Simulation summary

At the HISS+SOC level, Pt₆GaGe (I-42m) ((001)-plane biaxial strain: -1.6%) shows a calculated band gap of 0.00 eV.

According to DFT-r2SCAN, Sr₃TiSiO₇ (I4mm) (remark: doubtful) has a hole effective mass mh* harmonically averaged over directions of 5.083 m₀.

At the DFT-r2SCAN level, RuCoNiSi₆ (Imm2) (at a pressure of 6 GPa) shows an average volume per atom of 13.0 Å³ per atom.

According to r2SCAN+D4, Al₇PAs₂Sb₄ (R3m) (at a pressure of 4 GPa) has a CBM effective mass of 0.35 m₀.

According to MEAM (force field), Co₃Pt (I4/mmm) has a lowest zone-centre optic mode frequency (negative when imaginary) of 103.6 1/cm.

At the DFT-PBEsol level, HfZrIr₆B (F-43m) ((001)-plane biaxial strain: +3%) shows a calculated band gap of 0.00 eV.

According to HSEsol, Pt₆CuSb (P4/mmm) (P4/mmm ordered phase, 67% dissimilar pairs) (remark: doubtful) has a mean density of states in a window of roughly ±0.4 eV centred on EF of 0.550 states/eV per atom.

According to PET-OMat-S (machine-learned potential), ordered Cs₀.₇₅Rb₀.₂₅SnBi (Cm) (-1.5% uniaxial deformation along [001]) has an E_strained − E_unstrained of 0.550 meV per atom and a uniaxial normal stress (compression negative) of -0.206 GPa.

At the GLLB-SC level, K₂SiAsP (Ima2) (ε = -2.4% along [001], all other strain components zero) shows a calculated band gap of 2.67 eV.

According to DFT-r2SCAN, SrCuBr₄ (I4/mcm) has an average volume per atom of 29.8 Å³ per atom.

According to DFT-PBEsol, YZn4Ga2 (Cmmm) (at 5 GPa) has an average volume per atom of 15.7 Å³ per atom.

According to DFT-r2SCAN, pyrochlore Lu2V2O7 (Fd-3m) (spins alternating (001) planes) has a highest spin moment of any atom of 0.952 Bohr magnetons and an energy difference E − EFM (reference initialized as FM) of 16.05 meV per V atom. Measurements on Lu2V2O7 (Fd-3m) find an ordered moment of 0.97 μB (powder, for V, 5 K, SQUID saturation moment per V).

According to DFT-PBEsol, Ru₃Cu₂Al₅ (P2/m) has a spectral reflectance at 589 nm of 53.50 %, a refractive index at 589 nm of 2.964, an optical constant k at λ = 589 nm of 3.128, a refractive index at 193 nm of 2.219 and an optical constant k at λ = 193 nm of 2.255.

According to GFN1-xTB (tight binding), B₄NP₂As (Pmm2) (remark: doubtful: it relaxed to a cell whose proportions differ from the given one's by over 8%; without LO-TO splitting) has a highest optical phonon frequency at Γ of 1169 1/cm.

According to r2SCAN-L, Mg₅ZnSTe₅ (P3m1) (remark: doubtful: it includes the strain energy of another functional's geometry) has an enthalpy of formation of -0.99 eV per atom.

According to SevenNet-0 (machine-learned potential), ordered Hg₀.₂₅Cd₀.₂₅Zn₀.₅Te₀.₂₅Se₀.₇₅ (Pm) has an average volume per atom of 28.3 Å³ per atom.